Simulation summary

Formula, Space group, System, measured, Method, Remark, Result
CsGaAsH, P3m1, -, -, r2SCAN+rVV10, -, shortest Ga–H bond length 1.61 Å; shortest Ga–As bond length 2.50 Å; shortest Cs–H bond length 2.76 Å
MgFe2AsO4, C2/c, -, -, r2SCAN+U, -, logarithmic volume derivative of the magnetic moment 0.08; hydrostatic bulk modulus 123 GPa
Au2AgBa8P, P2/m, -, -, r²SCAN, -, shortest Ba–P bond length 3.18 Å; shortest Ba–Au bond length 3.27 Å; shortest Ba–Ag bond length 3.37 Å
Pt7Ca2BaB2, R-3m, -, -, r²SCAN, -, "plasma frequency ω_p 3.09 eV; v_F,rms 5.24 ×10⁵ m/s; interconnect figure of merit ρλ 28.6 ×10⁻¹⁶ Ω m²; ω_p,min 2.70 eV; largest principal plasma frequency 3.75 eV; resistivity × MFP along the best axis 21.1 ×10⁻¹⁶ Ω m²"
K2Cd(TeO3)2, R-3m, -, -, r²SCAN, -, convex hull distance ΔE_hull 18 meV per atom; cohesive energy 3.65 eV per atom; density 4.57 g cm⁻³; formation energy per atom including spin-orbit coupling -1.429 eV per atom
ZrLi8O6, R-3, -, -, r2SCAN shifted to the HSE06 gap, -, zero-frequency electronic refractive index 1.75; ε_∞ 3.08; n at 589 nm 1.78; optical birefringence (λ → ∞) 0.030; birefringence (λ = 589 nm) 0.032; Abbe number (ν_d) 47
AlIn3Cl6, Cmc2_1, -, -, r2SCAN+rVV10, -, formation energy from the elements -1.33 eV per atom
rhombohedral perovskite NiLaO3, -, -, -, r²SCAN, -, avg. spin mag. moment per Ni (own + induced) 1 μB
Pa2PbF11, Ibam, -, -, r²SCAN, -, lead electric field gradient (V_zz) 5.44 ×10²¹ V/m²; (V_xx − V_yy)/V_zz at the Pb site 0.55
Sr2Pd3AuSn4, P-4m2, -, -, r²SCAN, -, ρλ figure of merit along the worst transport axis 37.0 ×10⁻¹⁶ Ω m²
AlZnPdRu, F-43m, -, -, r²SCAN, "metallic, and in good metals electrons carry most of the heat", bulk/shear modulus ratio 1.98; speed of longitudinal sound waves 5.94 km s⁻¹; shear wave velocity 3.26 km s⁻¹; average elastic wave velocity v_m 3.64 km s⁻¹; Debye temperature (Θ_D) 455 K; minimal lattice thermal conductivity (k_min) 1.2 W/mK
VRb2Cl4F, P4/mmm, -, -, r2SCAN+U+rVV10, -, electron effective mass along c 37 mₑ
Bi3AgBa2, Pmm2, -, -, r2SCAN+rVV10, -, Bi 6p PDOS per atom integrated over occupied states 4.0; mean energy of the filled bismuth 6p states measured from the Fermi level -2.39 eV
C22H32CoN2O10, P1, -, -, r2SCAN+rVV10, -, site-projected magnetic moment of Co 2.56 μB
CoNi4Pt3, P4/mmm, -, -, r²SCAN, -, DOS at the Fermi level (SOC included) 1.11 per eV per atom; cohesive energy with SOC 4.86 eV per atom
ZnRhLa2, P2_1/m, -, -, r²SCAN, -, wavelength of the dip in R(λ) 530 nm; reflectance at the local minimum of the reflection spectrum 48 %
GaMgLa, Pnma, -, -, r²SCAN, -, imaginary part of the interband dielectric function at 3 eV 10; imaginary part of the interband dielectric function at 5 eV 7.0
C15H13Br3N2O3, P-1, -, -, r2SCAN+rVV10, -, formation energy from the elements -0.15 eV per atom
Ba2Mg3In, R-3m, -, -, r²SCAN, -, bulk modulus K 26 GPa
PuY2Cs2S6, C2/m, -, -, r2SCAN+rVV10, -, bulk/shear modulus ratio 1.80; speed of longitudinal sound waves 3.89 km s⁻¹; shear wave velocity 2.20 km s⁻¹; average elastic wave velocity v_m 2.44 km s⁻¹; Debye temperature (Θ_D) 232 K; minimal lattice thermal conductivity (k_min) 0.47 W/mK
Ni-struvite (NH4NiPO4·6H2O), -, -, "refractive index 1.534 (at 589 nm, greatest principal value), refractive index 1.53 (at 589 nm, middle principal value)", r2SCAN+U+rVV10 shifted to the HSE06 gap, -, n_a(589 nm) 1.53; refractive index at 589 nm for light polarized along b 1.53; n_c(589 nm) 1.52
LiNbO3-type TiNiO3, -, -, -, r2SCAN+U, -, Ti quadrupolar coupling constant C_Q (absolute value) 13.2 MHz; highest-frequency Ti NQR line 2.84 MHz; oxygen electric field gradient (V_zz) -2.96 ×10²¹ V/m²; (V_xx − V_yy)/V_zz at the O site 0.77; O quadrupolar coupling constant C_Q (absolute value) 1.83 MHz; highest-frequency O NQR line 0.504 MHz
Mn2NiIr9, P4/mmm, 193Ir Mössbauer spectrum, -, r²SCAN, -, average isomer shift relative to Ir metal 0.42 mm/s
VZnAs2O7, P2_1/c, -, -, r2SCAN+U, -, convex hull distance ΔE_hull 60 meV per atom; density 4.43 g cm⁻³
Cr3CsO8, Pnma, -, -, r2SCAN+U shifted to the HSE06 gap, -, zero-frequency electronic refractive index 2.12; ε_∞ 4.48; n at 589 nm 2.24; optical birefringence (λ → ∞) 0.051; birefringence (λ = 589 nm) 0.086; Abbe number (ν_d) 11
VCr2AlS6, R3, -, -, r²SCAN, -, elastic constant C15 5.4 GPa
GaRhNi2Sc4, R-3m, -, -, r²SCAN, -, mean Bader basin volume V_Bader of Sc 10.9 Å^3; mean Bader basin volume V_Bader of Ni 20.4 Å^3; mean Bader basin volume V_Bader of Rh 25.5 Å^3; mean Bader basin volume V_Bader of Ga 23.5 Å^3
CrSr3N3, Cmcm, -, -, r²SCAN, -, magnetization M 0.00 μ_B/atom
Ru2CoLa6, P2_1/c, -, -, r²SCAN, -, average partial charge on lanthanum by Bader partitioning 0.87 e; average partial charge on cobalt by Bader partitioning -1.48 e; average partial charge on ruthenium by Bader partitioning -1.87 e
SnIn4HgS8, R3m, -, -, HSE, -, computed band gap including spin-orbit coupling 0.00 eV
Al6(BO3)5F3, P63/m, -, -, r²SCAN, -, hydrostatic bulk modulus 164 GPa
hexagonal Al2BaO4, P6_3, -, "optical gap 6.5 eV (roughly, at 10 K, by ultraviolet excitation spectroscopy, on a powder)", HSE, -, computed band gap 5.80 eV